{"compound": "In4PAsSb2", "space_group": "#39", "system": "0.5 GPa", "method": "GAM", "computed band gap [eV]": 0.0}
{"compound": "Ba2ZnS3", "space_group": "#62", "system": "(001) in-plane biaxial strain of +1.6%", "method": "DFT-HSE06", "lattice constant a [Å]": 12.26, "lattice constant b [Å]": 4.287, "lattice constant c [Å]": 12.52, "density [g/cm³]": 4.402, "mean distance to the nearest neighbour [Å]": 2.639, "shortest distance from S to its first shell of neighbours [Å]": 2.317, "lab value": "Ba2ZnS3 (Pnma): a = 12.05, b = 4.21, c = 12.65 Å (diffraction, on the paper's own axes); unstrained Ba2ZnS3 (orthorhombic, Pnma): density 4.5 g/cm³ (experimental)"}
{"compound": "HfCl4", "space_group": "P2/c", "system": "-2% biaxial strain in the (001) plane", "method": "rev-vdW-DF2", "longest distance from Cl to its first shell of neighbours [Å]": 2.647, "strain normal to the (001) plane [%]": 1.108}
{"compound": "FeCoNi6", "space_group": "#63", "method": "DFT-PBEsol", "density of states within about 0.4 eV of the Fermi level [states/eV per atom]": 1.101, "spin polarisation near the Fermi level [%]": -64.99, "largest spin moment on one atom [μB]": 2.816}
{"compound": "Eu2BiSb2", "space_group": "#71", "method": "DFT-PBEsol", "volume [Å³/atom]": 30}
{"compound": "Ta8Nb3", "space_group": "#12", "system": "(001) in-plane biaxial strain of -1%", "method": "DFT-PBEsol", "density of states within about 0.4 eV of the Fermi level [states/eV per atom]": 1.325, "energy relative to the unstrained cell [meV/atom]": 3.098, "mean in-plane stress, positive in tension [GPa]": -2.758}
{"compound": "BaSrTi2O6", "space_group": "Pmm2", "method": "rigid-ion Morse (force field)", "remark": "doubtful", "lowest optical phonon at the zone centre (negative if imaginary) [cm⁻¹]": 113.4}
{"compound": "CoNi7", "space_group": "#187", "method": "DFT-PBEsol", "bulk modulus [GPa]": 231}